DFT results

BiCdPt [F-43m] by r2SCAN+rVV10 → modulus of rigidity 28 GPa, modulus of elasticity 76 GPa
GdBiV2O8 [I-4m2] by r2SCAN meta-GGA → calculated bandgap 3.11 eV [measured: GdBiV2O8 (alloy, I41/amd): band gap = 2.6 eV (diffuse reflectance)]
As2Mg5Si [R-3m] by r2SCAN meta-GGA → V/N 21.2 Å³/atom
AsNaS4Sr2Y2 [C2/m] by r2SCAN meta-GGA → formation energy from the elements -2.14 eV per atom